MoBaP₂O₈ (space group C2/m, No. 12) was studied in DFT-LDA, where its maximum site-projected spin moment equals 1.546 μ_B. Experimentally, it has an ordered moment of 1.42 μB (for Mo, with a calculated covalent form factor, at 1.5 K, by neutron diffraction, on a powder). LiNiP2O7 (space group C2) (+1.6% biaxial strain in the (100) plane) was studied in r²SCAN, where its maximum site-projected spin moment equals 1.036 μ_B, its E_strained − E_unstrained equals 3.620 meV atom⁻¹, its mean biaxial stress (tension positive) equals 3.507 GPa, its density of states within about 0.4 eV of the Fermi energy equals 0.328 states/eV per atom and its DOS spin polarization near EF equals 15.57 %.